Computed values

BiSbSe<sub>3</sub> (R3m) by r2SCAN+rVV10 -> formation energy -0.36 eV/atom
Cs2InAlCl6 (Fm-3m) by PET-OMAD-S (machine-learned potential) -> shear modulus (Hill average) 9.53 GPa, Young's modulus (Hill average) 25.37 GPa, elastic constant C11 51.22 GPa, elastic constant C12 11.93 GPa, elastic constant C44 5.60 GPa
Pt (Fm-3m) by DFT (PBE) -> density of states within about 0.2 eV of the Fermi level 1.887 states/eV per atom, mean Fermi velocity 4.044 10⁵ m/s, shear modulus (Hill average) 56.06 GPa, Young's modulus (Hill average) 156.5 GPa, elastic constant C11 308.8 GPa, elastic constant C12 220.8 GPa [measured: shear modulus = 60.9 GPa (fcc, 298 K, annealed), Young's modulus = 168 GPa (isotropic), C11 = 346.7 GPa (cubic, single crystal), C12 = 250.7 GPa (fcc, 298 K)]
zinc-blende AlAs (F-43m), +4.5% shear strain between [001] and [110] by HSE06@PBE -> calculated band gap 1.90 eV [measured: unstrained AlAs (F-43m): band gap = 2.16 eV (approximate)]
lithium metavanadate (C2/c) by DFT (r2SCAN) -> magnetic moment 0.00 μB/atom
GeSi3O8 (P312) by DFT (r2SCAN) (remark: doubtful) -> hole mass (harmonic mean over directions) 2.119 m_e
hafnium disulfide, freestanding sheet by hybrid DFT (HSE06) -> electron affinity 4.88 eV
δ-tantalum nitride by DFT (PBEsol) -> mean Fermi velocity 10.31 10⁵ m/s
SnO, sheet, +1% biaxial strain in its plane by DFT (LDA) -> energy relative to the unstrained cell 1.858 meV/atom, mean in-plane stress, positive in tension 0.826 N/m
Mo<sub>3</sub>N<sub>2</sub>Ta (C2/m) by PET-OMat-S (machine-learned potential) -> volume 12.5 Å³/atom
Cu2O (Pn-3m), -1.2% biaxial strain in the (001) plane by MS2 -> hole mass (harmonic mean over directions) 0.375 m_e, energy relative to the unstrained cell 0.033 meV/atom, mean in-plane stress, positive in tension 0.244 GPa [measured: unstrained Cu2O (cuprite, Pn-3m): hole mass = 0.575 m_e (time-resolved cyclotron resonance)]
Co<sub>4</sub>MgPb (P-6m2), at 10 GPa by DFT (PBEsol) -> volume 12.6 Å³/atom
Sn2HgSeTe2 (P-3m1), -0.5% biaxial strain in the (0001) plane by DFT (PBE) -> volume 29.7 Å³/atom
Sr2HfTiO6 (P4/m), -0.5% uniaxial strain along [001] by SevenNet-0 (machine-learned potential) -> volume 13.1 Å³/atom
HfN<sub>4</sub>Si<sub>2</sub> (Cc), -3.6% uniaxial strain along [100] by PET-OMAD-S (machine-learned potential) -> volume 10.4 Å³/atom
PtS<sub>2</sub>Se<sub>2</sub>Ti, freestanding sheet by WC (remark: doubtful) -> ionization potential 5.34 eV
germanium monoxide (P4/nmm) by DFT (LDA) -> volume 13.0 Å³/atom
O<sub>6</sub>Si<sub>2</sub>Zr (C222) by PBE0 -> calculated smallest direct gap 7.652 eV
LiO<sub>6</sub>Pb<sub>2</sub>Re (Fm-3m) by MACE-MPA-0 (machine-learned potential) (remark: without LO-TO splitting) -> highest zone-center phonon 795 cm-1
zirconium germanate (I-4m2) by DFT (LDA) -> calculated band gap 3.26 eV
AlAs<sub>4</sub>Ga<sub>2</sub>In (P-4m2), -0.75% uniaxial strain along [110] by DFT (PBEsol) -> mean transverse strain 0.253 %
Ti4Fe2O (C2/m) by DFT (PBE) (remark: doubtful) -> calculated band gap 0.00 eV
zirconium diselenide, freestanding sheet, -2.4% uniaxial strain along a shortest lattice vector by DFT (PBEsol) -> lowest optical phonon at the zone centre (negative if imaginary) 92.08 cm⁻¹
Al<sub>6</sub>MoTi (P4/mmm), +1% uniaxial strain along [001] by EAM (force field) (remark: doubtful: it relaxed to a cell whose proportions differ from the given one's by over 8%) -> energy relative to the unstrained cell 0.185 meV/atom, uniaxial stress, positive in tension 0.362 GPa
In2AlAsSb2 (F222), +1.5% biaxial strain in the (001) plane by PET-OMat-S (machine-learned potential) -> volume 25.7 Å³/atom
CuFe<sub>2</sub>O<sub>6</sub>Sr<sub>3</sub> (P4/mmm), +1.6% biaxial strain in the (001) plane, other dimensions held by DFT (PBEsol) -> density of states within about 0.4 eV of the Fermi level 0.416 states/eV per atom, spin polarisation near the Fermi level -61.76 %, largest spin moment on one atom 2.735 μB, mean in-plane stress, positive in tension 4.135 GPa
CSiW<sub>2</sub> (P4/mmm), on the lattice of Ta2SiC by DFT (PBE) -> density of states within about 0.2 eV of the Fermi level 0.662 states/eV per atom, mean Fermi velocity 4.759 10⁵ m/s, shear modulus (Hill average) 59.82 GPa, Young's modulus (Hill average) 161.6 GPa, elastic constant C11 245.5 GPa, elastic constant C12 193.1 GPa
Hf<sub>2</sub>NbO<sub>8</sub>Zr (Amm2), +1% biaxial strain in the (010) plane, other dimensions held by DFT (PBEsol) -> energy relative to the unstrained cell 2.402 meV/atom, mean in-plane stress, positive in tension 4.084 GPa
C<sub>2</sub>TaTi (P4/mmm), -1% uniaxial strain along [100] by MACE-MPA-0 (machine-learned potential) -> energy relative to the unstrained cell 1.748 meV/atom, uniaxial stress, positive in tension -5.271 GPa
VRuSi (F-43m) by DFT (r2SCAN) -> density 6.498 g/cm³, mean distance to the nearest neighbour 2.463 Å, lattice constant a 5.689 Å, mean distance from the Ru site to its 8 nearest neighbours 2.463 Å
rubidium hexafluoroantimonate (R-3) by DFT (PBEsol) (remark: without LO-TO splitting) -> highest zone-center phonon 614 cm-1
Ba<sub>2</sub>Bi<sub>2</sub>LiNa (P-62m) by PET-OMat-S (machine-learned potential) -> bulk modulus 23 GPa